Computed values

Within PBEsol, Mn2B (space group I4/mcm) is found to have a cell volume per atom of 9 A^3/atom. Experimentally, Mn2B (I4/mcm) has a volume of 9.29 Å³/atom (diffraction).

MgAg (space group Cmcm) was studied in PET-MAD-S 1.6 (machine-learned potential) (remark: without LO-TO splitting), where its maximum zone-center phonon frequency (no LO-TO splitting) equals 218 cm-1.